spinel Fe2ZnO4 [#227] by r²SCAN+D4 -> cell parameter a 8.468 Å [measured: a = 8.433 Å (spinel, 298 K, minor phase in hexaferrite powder, X-ray diffraction)]
Ba5Ta4O15 [P-3m1] by revPBE+D3 -> V/N 14.4 A^3/atom [measured: volume = 14.23 Å³/atom (diffraction)]
A15 IrV3 by DFT (LDA) -> cell parameter a 4.691 Å [measured: a = 4.785 Å (Cr3Si type)]
SnBaS2 [#14] by DFT-r2SCAN -> V/N 29.7 A^3/atom [measured: volume = 28.57 Å³/atom (diffraction)]